monoclinic BiLaBa₂O₆ (space group C2/m, no. 12) by r²SCAN -> formation energy -2.6 eV per atom
Li2Lu2CdTe5 (space group P3m1) by HSE06 -> formation energy -1.2 eV per atom
orthorhombic VCuRb₂S₄ (space group Fddd, no. 70) by r²SCAN -> formation energy -1.2 eV per atom
triclinic P₂O₂I₅Cl (space group P1, no. 1) by optB86b-vdW -> formation energy -0.6 eV per atom
monoclinic MoTaS₄ (space group Pm, no. 6) by r²SCAN+rVV10 -> formation energy -1.1 eV per atom
tetragonal BeNa₂P₂ (space group P-42₁m, no. 113) by r²SCAN+rVV10 -> formation energy -0.4 eV per atom
cubic Sc₃MgN₃ (space group Pm-3m, no. 221) by PBE -> formation energy -1.2 eV per atom
tetragonal FeScC (space group P4₂/mmc, no. 131) by r²SCAN -> formation energy -0.3 eV per atom
monoclinic (C₄H₈O₂)(C₂Cl₂) (space group C2/m, no. 12) by r²SCAN+D4 -> formation energy -0.1 eV per atom
monoclinic FeMnSm₂O₆ (space group P2₁/c, no. 14) by r²SCAN+U -> formation energy -2.9 eV per atom
Rb2AuRhCl6 (space group Fm-3m) by r²SCAN -> formation energy -1.3 eV per atom
K4OBr2 (space group I4/mmm) by r²SCAN -> formation energy -1.6 eV per atom
monoclinic Ni₂BaTeO₈ (space group C2/m, no. 12), spin-unpolarized by r²SCAN+U -> formation energy -1.2 eV per atom
cubic CsB₃Br₃ (space group Fm-3m, no. 225) by PBE -> formation energy -0.7 eV per atom
Ba2PoO4 (space group Cmce) by r²SCAN -> formation energy -2.2 eV per atom
orthorhombic Co₂B (space group Fddd, no. 70) by r²SCAN -> formation energy -0.2 eV per atom
monoclinic Pb₂Cl₃F (space group P2/c, no. 13) by HSE06 -> formation energy -1.5 eV per atom
elpasolite YKRb₂F₆ (space group Fm-3m, no. 225) by r²SCAN -> formation energy -3.5 eV per atom
tetragonal NiFeKAs₂ (space group I-4m2, no. 119) by r²SCAN -> formation energy -0.4 eV per atom
orthorhombic CuY₂NaS₄ (space group Cmcm, no. 63) by r²SCAN -> formation energy -1.9 eV per atom
CsCuHfSe3 (space group Cmcm) by r²SCAN+rVV10 -> formation energy -1.3 eV per atom
KCuGaF6 (space group P4mm) by r²SCAN -> formation energy -2.6 eV per atom
tetragonal FeYC (space group P4₂/mmc, no. 131) by r²SCAN -> formation energy -0.3 eV per atom
tetragonal GaLiSe₂ (space group I-42d, no. 122) by r²SCAN+rVV10 -> formation energy -1.0 eV per atom
monoclinic Al₂Bi₃Te₃Br₆Cl₃ (space group Cm, no. 8), spin-unpolarized by r²SCAN+D4 -> formation energy -1.0 eV per atom
triclinic V₂FeNiLiO₈ (space group P-1, no. 2) by r²SCAN+U -> formation energy -2.1 eV per atom
triclinic BeHBO₃ (space group P1, no. 1) by r²SCAN0 -> formation energy -2.4 eV per atom
orthorhombic Au₂RbPS₄ (space group I222, no. 23) by r²SCAN -> formation energy -0.5 eV per atom
triclinic Cu₂B₃PS₄ (space group P1, no. 1) by PBE -> formation energy -0.3 eV per atom
Au2O3 (space group Fdd2) by PBE -> formation energy -0.1 eV per atom [experiment: formation enthalpy -13 kJ/mol, or -0.027 eV per atom (by differential scanning calorimetry)]
orthorhombic Cs₃BAs₂ (space group Immm, no. 71) by PBE -> formation energy -0.4 eV per atom
NaLaVO4 (space group P4/nmm) by r²SCANh -> formation energy -3.0 eV per atom